Calculated properties

## murdochite-type Ni6MnO8 [Fm-3m]
r2SCAN+U results
volume: 9.7 Å^3/atom
experiment: volume = 9.60 Å³/atom (diffraction)

## tetragonal In3Ir (111) surface [P42/mnm], outermost layer a half layer of In, subsurface In
DFT-r2SCAN results
mean tensile surface stress (τ_11 + τ_22)/2: 1.9 N/m

## wurtzite aluminum nitride [P63mc], complex of a N vacancy and Li at the Al position (V_{N}–Li_{Al})
PBE0 results
transition level ε(2+/+) measured from the VBM: 0.69 eV
transition level ε(+/0) measured from the VBM: 2.32 eV
transition level ε(0/-) measured from the VBM: 2.44 eV
transition level ε(-/2-) measured from the VBM: 5.84 eV

## monoclinic Ga2Ag2Te3S (001) surface [C2], outermost layer Te, subsurface Ga and, on the other side, outermost layer Ag, subsurface Te
r2SCAN+rVV10 results
mean surface excess energy per unit area: 0.46 J/m²
mean tensile surface stress τ (in-plane average): 0.2 N/m